SCAN gives RuIrO4 [P21/c] (-4.5% biaxial strain in the (001) plane) a mean density of states in a window of roughly ±0.4 eV centred on EF of 0.528 states/eV per atom.

PET-MAD-S 1.6+D3(BJ) (machine-learned potential) gives ZnCaNI [R3m] a V/N of 19.1 Å^3/atom.

DFT-r2SCAN gives Na4CrF7 [F-43m] a calculated gap between occupied and unoccupied bands at the sampled k-points (may overestimate the band gap, reported as 0 below 0.1 eV) of 3.13 eV.

DFT-PBEsol predicts that intermetallic ScZrGa2 [Pmmm] (+2% (001) biaxial strain) has a distance from scandium to the furthest atom in its first coordination sphere of 3.105 Å and an ε⊥ (normal to the (001) plane) of -2.132 %.

PW91 gives Sc2Ga2Al3N7 [Cm] (remark: doubtful: it includes the strain energy of another functional's geometry) a formation enthalpy of -1.23 eV per atom.

DFT-PBEsol gives Co2GeSi [Pmn21] (with the lattice vectors of Pt2GeSi) a mean density of states in a window of roughly ±0.2 eV centred on EF of 0.875 states/eV per atom.

r2SCAN+D3(BJ) predicts that bismuth monobromide [C2/m] has a conduction-band effective mass of 0.22 m_0.

DFT-PBE gives the titanium iridium silicide TiIrSi2 [Pmmm] (remark: doubtful: it includes the strain energy of another functional's geometry) a formation enthalpy of -0.54 eV per atom.

DFT-PBEsol gives Na2NbAsO6 [R32] a V/N of 14.0 Å^3/atom.

DFT-r2SCAN predicts that double perovskite ReBa2LiO6 [Fm-3m] has an incompressibility of 94 GPa.

DFT-PBEsol predicts that the osmium ruthenium boride OsRuB4 [Pmm2] (+2% equibiaxial strain in (001), other strain components zero) has a mean density of states in a window of roughly ±0.2 eV centred on EF of 0.216 states/eV per atom, an energy relative to the unstrained structure of 15.62 meV/atom and a mean biaxial stress (tension positive) of 13.35 GPa.

MACE-MPA-0 (machine-learned potential) predicts that Ti [Im-3m] has an elastic stiffness constant C11 of 71.18 GPa, an elastic stiffness constant C12 of 94.94 GPa and an elastic stiffness constant C44 of 31.87 GPa.

DFT-PBE gives the lead titanium tin oxide Pb2TiSnO6 [Amm2] (+6.75% shear deformation between [001] and [010]) (remark: doubtful) a mh* (harmonic average over directions) of 0.761 m_0.

DFT-PBE gives the zirconium titanium nitride ZrTiN2 [P4/mmm] a formation enthalpy of -1.69 eV per atom.

PBE+D3 gives the sodium bismuth selenide NaBiSe2 [Imma] a formation enthalpy of -0.71 eV per atom.

BLYP predicts that intermetallic BaBi2 [Cmcm] has a lowest optical phonon frequency at Γ (imaginary shown as negative) of -71.34 1/cm.

DFT-PBEsol gives silica [Pna21] (remark: without LO-TO splitting) a highest phonon wavenumber at q = 0 (without LO–TO splitting) of 1184 1/cm. In the lab, SiO2 (P42/mnm) shows a highest zone-centre phonon of 966.2 cm⁻¹ (Raman).

r2SCAN+rVV10 predicts that Cd2Pb2SSe3 [Pm] (remark: doubtful: it includes the strain energy of another functional's geometry) has a formation enthalpy of -0.68 eV per atom.

DFT-PBE predicts that Pb2CGe [P3m1] has a mean density of states in a window of roughly ±0.2 eV centred on EF of 0.329 states/eV per atom.

PET-OMat-S+D3(BJ) (machine-learned potential) predicts that the lanthanum silver selenide LaAgSe2 [P212121] has a V/N of 26.6 Å^3/atom.

DFT-PBEsol gives the titanium niobium nitride TiNbN2 [P4/mmm] (remark: doubtful: the k-mesh, or the interpolation on it, may be too coarse) a mean density of states in a window of roughly ±0.2 eV centred on EF of 0.461 states/eV per atom and a mean magnitude of the group velocity on the Fermi surface of 7.707 10⁵ m/s.

DFT-r2SCAN predicts that tantalum carbide [P63/mmc] has a V/N of 13.0 Å^3/atom. As measured, TaC (Fm-3m) has a volume of 11.04 Å³/atom (diffraction).

DFT (LDA) gives thorium dioxide [Fm-3m] (+2% equibiaxial strain in (001), other strain components zero) (remark: doubtful) a conduction-band effective mass of 1.60 m_0.

DFT (LDA) gives AuScNAs [R3m] (at 3 GPa) a N(EF) of 0.551 states/eV per atom and a mean magnitude of the group velocity on the Fermi surface of 5.217 10⁵ m/s.